First-principles data

SnSSe, sheet / PBEsol / ΔH_f -0.4 eV per atom
TiWGe (P6̄2m), (112̄0)-plane biaxial strain: -1% / revPBE / calculated bandgap 0.0 eV
FeCo₂CSn (P4/mmm) / MACE-MPA-0 (machine-learned potential) / ΔH_f 0.0 eV per atom
hcp nickel (P6₃/mmc), (0001)-plane biaxial strain: +3% / rSCAN / net magnetization 0.7 μB/atom; vs lab value: unstrained Ni (fcc, Fm-3m): saturation moment per atom 0.604 μB (0 K)
Hf₅SiN₈ (R3̄m), at 15 gigapascals / HSE06@PBE / calculated lowest direct band-gap energy E_dir 2.347 eV
ordered WSe₁.₅Te₀.₅, 2D slab, biaxial strain ε_∥ = +0.8% / RPBE / conduction-band effective mass 0.36 m_e
SiSn (P63mc), at 2 GPa / GFN1-xTB (tight binding) / volume 27 Å³ per atom
VTe2, sheet / HSE06 / calculated bandgap 0.0 eV
HFeO₂ (Cmcm), starting from the Cmcm structure / PBEsol / ΔH_f -1.1 eV per atom; vs lab value: formation enthalpy -552 kJ/mol (lepidocrocite (γ))
GeSi₂ (C2/m), (001)-plane biaxial strain: +1.5% / PET-MAD-S 1.6 (machine-learned potential) / E_strained − E_unstrained 4.390 meV/atom / avg. in-plane stress (+ = tension) 2.236 GPa
GaInNSb (P4/mmm) / LDA (remark: without LO-TO splitting) / top zone-centre optical mode 262 cm-1
niobia (Pbam) / PBEsol / calculated bandgap 2.6 eV; vs lab value: Nb2O5 (phase not stated): band gap 3.49 eV
CoCuAl₂ (P4/mmm) / PET-OMat-S (machine-learned potential) (remark: without LO-TO splitting) / top zone-centre optical mode 354 cm-1
MgSnO2 (P4mm), at 4 GPa / PBE+D3(BJ) / calculated lowest direct band-gap energy E_dir 1.640 eV
corundum-type Ti2O3 (R-3c) / LDA (remark: doubtful) / DOS within ~0.2 eV of E_F 0.393 states/eV per atom
ordered PtNi₃Ge₀.₅Si₃.₅ (Pm) / SevenNet-0 (machine-learned potential) / modulus of rigidity (Hill average) 37.08 GPa / E_Hill 102.9 GPa / Poisson's ratio (Hill) 0.387 / longitudinal acoustic velocity (polycrystalline average) 5.024 km/s / v_t (polycrystal) 2.157 km/s / Debye temperature Θ_D from the average sound velocity 307.3 K
cobalt(II) metaphosphate (P4₂/mnm) / PBEsol / volume 8 Å³ per atom; vs lab value: CoP2O6 (C2/c): volume 11.84 Å³/atom (diffraction)
TlFeO₃ (R3̄c), AFM, alternating (0001) planes / LAK / net magnetization 0.0 μB/atom
In5Ga3Te8 (C2) / PET-OMAD-S (machine-learned potential) (remark: without LO-TO splitting) / top zone-centre optical mode 200 cm-1
K₅PH₂ (P4/mmm) / HSE06@PBE / calculated bandgap 1.2 eV
ZrTiN2 (P4/mmm) / PET-OMAD-S (machine-learned potential) (remark: without LO-TO splitting) / top zone-centre optical mode 578 cm-1
L12 Fe₃Ge, uniaxial strain ∥ [110]: -1.5% / r2SCAN / DOS within ~0.2 eV of E_F 0.399 states/eV per atom / mean Fermi speed 5.230 10⁵ m/s / spin polarization near the Fermi level 6.41 % / maximum local spin moment 2.702 μB; vs lab value: unstrained Fe3Ge (Pm-3m): ordered moment 2.2 μB (for Fe, by magnetisation measurements)
GeSi₂N₄ (P2₁/m) / PBE (remark: doubtful: it includes the strain energy of another functional's geometry) / ΔH_f -0.7 eV per atom
sodium ferrite (C2/m), (100)-plane biaxial strain: +1% / SevenNet-0+D3(BJ) (machine-learned potential) / volume 11 Å³ per atom; vs lab value: unstrained NaFeO2 (Pna21): volume 13.60 Å³/atom (diffraction)